crystal & symmetry & case & method & remark & ω$_{max}$(Γ) [cm-1] & observed \\
\hline
N1 Sr2 & R$\bar{3}$m, #166 & +0.8% uniaxial strain along [0001] & PET-OMAD-S (machine-learned potential) & without LO-TO splitting & 350 & - \\
ordered In$_{0.5}$Ga$_{0.5}$N & P$\bar{4}$m2, #115 & -1% biaxial strain in the (001) plane & SevenNet-0 (machine-learned potential) & without LO-TO splitting & 598 & - \\
ordered Sn$_{0.25}$Ge$_{0.125}$Si$_{0.625}$ & Cmm2, #35 & - & PET-OMat-S (machine-learned potential) & without LO-TO splitting & 441 & - \\
Nb1 Ru3 Ta1 Ti1 & Amm2, #38 & - & PET-OMAD-S (machine-learned potential) & without LO-TO splitting & 253 & - \\
In2 O1 & Pn$\bar{3}$m, #224 & - & GGA-PBE & without LO-TO splitting & 255 & - \\
Hf1 Ni1 O3 & R3c, #161 & - & SevenNet-l3i5 (machine-learned potential) & without LO-TO splitting & 703 & - \\
Nb1 W1 & Cmmm, #65 & - & r²SCAN & without LO-TO splitting & 230 & - \\
ordered InP$_{0.25}$Sb$_{0.75}$ & P$\bar{4}$m2, #115 & - & LDA & without LO-TO splitting & 280 & - \\
B20 CoGe & P2$_{1}$3, #198 & - & RPBE & without LO-TO splitting & 286 & - \\
Cu1 In2 Sn1 & P3m1, #156 & - & PET-OMat-S (machine-learned potential) & doubtful: it relaxed to a cell whose proportions differ from the given one's by over 8%; without LO-TO splitting & 156 & - \\
TaP2SbO10 & P4mm & - & MACE-MPA-0 (machine-learned potential) & without LO-TO splitting & 1147 & - \\
ordered Ge$_{0.25}$Si$_{0.75}$ & R3m, #160 & -2.4% biaxial strain in the (0001) plane & MACE-MPA-0 (machine-learned potential) & without LO-TO splitting & 430 & Ge0.25Si0.75 (diamond-type random alloy, Fd-3m): highest zone-centre phonon 502 cm⁻¹ (film, 300 K, Raman scattering) \\
TaP & P-6m2 & +1.2% biaxial strain in the (0001) plane & GGA-PBE & without LO-TO splitting & 355 & unstrained TaP (I41md): highest zone-centre phonon 411 cm⁻¹ (single crystal, Raman at room temperature) \\
zinc-blende Si$_{0.5}$Ge$_{0.5}$ & - & at 2 GPa & LDA & without LO-TO splitting & 421 & Si0.5Ge0.5 (diamond-type random alloy, Fd-3m): highest zone-centre phonon 490 cm⁻¹ (film, 300 K, Raman scattering) \\
Cd1 Mn1 Se2 & P3m1, #156 & - & PET-OMat-S (machine-learned potential) & not the ground state; without LO-TO splitting & 201 & - \\
Al1 I2 Pd5 & - & sheet, -0.75% uniaxial strain in its plane, at right angles to a shortest lattice vector & MACE-MPA-0 (machine-learned potential) & without LO-TO splitting & 244 & - \\
Cs1 K1 Se1 & F$\bar{4}$3m, #216 & - & GGA-PBEsol & without LO-TO splitting & 101 & - \\
Ti1 W1 & Cmmm, #65 & - & EAM (force field) & without LO-TO splitting & 285 & - \\
InAlN2 & P3m1 & at 6 GPa & GGA-PBE & without LO-TO splitting & 728 & - \\
In1 La1 O4 Sr1 & I4mm, #107 & - & SevenNet-0 (machine-learned potential) & without LO-TO splitting & 649 & - \\
Au1 Pd2 & Immm, #71 & - & EAM (force field) & without LO-TO splitting & 167 & - \\
Cl1 In1 O1 & - & sheet, -1.2% biaxial strain in its plane & GGA-PBE & without LO-TO splitting & 614 & - \\
C & Fd$\bar{3}$m, #227 & +2.4% biaxial strain in the (001) plane & vdW-DF-cx & without LO-TO splitting & 1259 & unstrained C (diamond, Fd-3m): highest zone-centre phonon 1333 cm⁻¹ (single crystal, confocal micro-Raman) \\
Cd1 S5 Sn4 & I4/mmm, #139 & - & SevenNet-l3i5 (machine-learned potential) & without LO-TO splitting & 229 & - \\
Al1 Ga1 S3 & Imma, #74 & - & PET-OMat-S (machine-learned potential) & without LO-TO splitting & 435 & - \\
Bi1 Mg1 & P$\bar{6}$m2, #187 & - & r²SCAN & doubtful: it relaxed to a cell whose proportions differ from the given one's by over 8%; without LO-TO splitting & 191 & - \\
As1 I1 Mg2 & R3m, #160 & -3% biaxial strain in the (0001) plane & GGA-PBEsol & without LO-TO splitting & 357 & - \\
LuTaO4 & I41/amd & - & GGA-PBEsol & without LO-TO splitting & 937 & - \\
N1 Ti1 & - & - & LDA & without LO-TO splitting & 552 & - \\
GaAl2P2As & Imm2 & +4.5% shear strain between [001] and [100] & r²SCAN & without LO-TO splitting & 445 & - \\
Ge2 O8 Si1 Sn1 & Pmmm, #47 & - & MACE-MPA-0 (machine-learned potential) & without LO-TO splitting & 849 & - \\
elpasolite Cs$_{2}$AgBiBr$_{6}$ & - & -0.75% uniaxial strain along [111] & GGA-PBEsol & without LO-TO splitting & 176 & Cs2AgBiBr6 (Fm-3m): highest zone-centre phonon 177 cm⁻¹ (by Raman spectroscopy, on a single crystal) \\